Computed values

compound & symmetry & case & theory & remark & result & measured \\
\hline
MnGa4 & Im-3m & +1.5% shear strain between [110] and [001] & HISS & not the ground state & calculated band gap 0.00 eV & unstrained MnGa4 (Im-3m): band gap = 0 eV (a metal, no gap) \\
rhombohedral ordered In₀.₈Al₀.₂As₀.₂Sb₀.₈ & R3m & - & SCAN+rVV10 & doubtful: it includes the strain energy of another functional's geometry & formation energy -0.18 eV/atom & - \\
rhombohedral GaInZn₃Se₆ & R3 & - & TASK & - & hole mass (harmonic mean over directions) 0.504 m_e & - \\
Ti3NiPd2Ge2Si & Amm2 & - & LDA & - & volume 14.0 Å³/atom & - \\